Computed values

Crystal; Symmetry; System; Functional; Remark; Result; measured
baddeleyite-type TaNO; -; -0.8% (010) biaxial strain; r2SCAN+D3(BJ)-ATM+SOC; -; volume 10 Å^3/atom; unstrained TaNO (P21/c): volume 10.76 Å³/atom (diffraction)
RbLi2SbBr6; R-3, rhombohedral; +0.8% (0001) biaxial strain; PET-MAD-S 1.6 (machine-learned potential); without LO-TO splitting; top zone-centre optical mode 247 1/cm; -
ordered Cd0.75Zn0.25O; Pm, monoclinic; under +1.8% shear between [001] and [010]; SOGGA11-X; -; calculated energy gap 3.2 eV; unstrained Cd0.75Zn0.25O (alloy, Fm-3m): optical gap 2.8 eV
La2PtGe; Amm2; -; PET-OMat-S (machine-learned potential); -; heat of formation -1.0 eV per atom; -
ordered VGe0.5Si1.5; Amm2, orthorhombic; -; PET-MAD-S 1.6 (machine-learned potential); -; volume 13 Å^3/atom; -
KHF; C2/m, monoclinic; -; rev-vdW-DF2; -; heat of formation -1.8 eV per atom; -
AgAl2S3I; Cm, monoclinic; -; DFT-PBEsol; -; static ε_r 8; -
RbNaSe; P4/nmm; -; AM05; -; m_h* (harmonic average over directions) 1.188 m₀; -
Ti2Cr2CN; Imma; -; hybrid DFT (HSE06); -; bulk elastic modulus 279 GPa; -
ZrNbCN; Pmma, orthorhombic; -; PET-OMat-S (machine-learned potential); without LO-TO splitting; top zone-centre optical mode 684 1/cm; -
AgCu8; I4/mmm, tetragonal; +1.6% (001) biaxial strain; DFT-PBEsol; doubtful: the k-mesh, or the interpolation on it, may be too coarse; density of states within about 0.2 eV of the Fermi energy 0.300 states/eV per atom; -
antiperovskite Ca3SnO; Pm-3m, cubic; -4.5% uniaxial deformation along [111]; DFT (r2SCAN); without LO-TO splitting; top zone-centre optical mode 323 1/cm; -
Ag3VTe4; P-43m; -2% biaxial strain in the (110) plane; HISS; -; volume 34 Å^3/atom; -
Cs3RbAs4H4; P1, triclinic; at p = 2 GPa; hybrid DFT (HSE06); -; calculated E_g^dir 1.217 eV; -
L12 VPd3; -; +0.8% (111) biaxial strain; optB88-vdW; "not the ground state; doubtful"; net magnetization 0.3 μB per atom; -
Ac3H3I2ClBr3; Cm, monoclinic; -; rVV10; -; heat of formation -1.8 eV per atom; -
ScBiO2I2; P4mm, tetragonal; -; SevenNet-l3i5+D3(BJ) (machine-learned potential); without LO-TO splitting; top zone-centre optical mode 489 1/cm; -
BiGaO3; Cm, monoclinic; -; mTASK; -; conduction-band effective mass 0.41 m₀; -
BaCdCu2Zn; I-4m2, tetragonal; -; DFT (r2SCAN); -; density of states within about 0.2 eV of the Fermi energy 0.472 states/eV per atom; -
InAl2GaPSb3; Cm, monoclinic; -; DFT-PBEsol; -; "G_H 29.34 GPa; Young's modulus (Voigt–Reuss–Hill average) 74.89 GPa; highest zone-center phonon frequency of the computed cell 361.4 1/cm; formation energy referenced to the R3m phases of InGa3PSb3 and InAl3PSb3 1.902 meV per atom; isotropic Poisson ratio (VRH) 0.276; H_V (empirical estimate) 4.431 GPa"; -
Tl2PdClBr3; Amm2, orthorhombic; -; PBEsol+DMFT; -; calculated energy gap 1.1 eV; -
IrPSe; Pmn21, orthorhombic; -; PET-OMat-S+D3(BJ) (machine-learned potential); -; volume 17 Å^3/atom; -
Mg4SnZnO6; P-3m1; -; hybrid DFT (HSE06); -; volume 10 Å^3/atom; -
Al2In2PAs3; C2/m, monoclinic; +2.4% (001) biaxial strain; DFT (r2SCAN); -; volume 21 Å^3/atom; -
Zr2Nb2Pd; I4/mmm, tetragonal; -; DFT-PBEsol; -; room-temperature resistivity 27 μΩ-cm; -
GaB4As4Sb; Imm2, orthorhombic; -; optPBE-vdW; -; conduction-band effective mass 0.34 m₀; -
AgAl5; P1, triclinic; -; DFT (r2SCAN); doubtful; density of states within about 0.2 eV of the Fermi energy 0.345 states/eV per atom; -
AgF2H; P63/mmc, hexagonal; -; GW (G0W0@PBE); -; calculated energy gap 4.9 eV; -
Sc2HfCu; P4/mmm; -; hybrid DFT (HSE06); without LO-TO splitting; top zone-centre optical mode 181 1/cm; -
CuGa3P2Te2; P-4m2, tetragonal; -; SG4; doubtful: the gap is so narrow that the bands may be inverted; m_h* (harmonic average over directions) 0.150 m₀; -
V5Mo; Cmmm, orthorhombic; -; hybrid DFT (HSE06); -; volume 13 Å^3/atom; -
MgHg5Se4Te2; P3m1; -2% biaxial strain in the (0001) plane; DFT (r2SCAN); without LO-TO splitting; top zone-centre optical mode 259 1/cm; -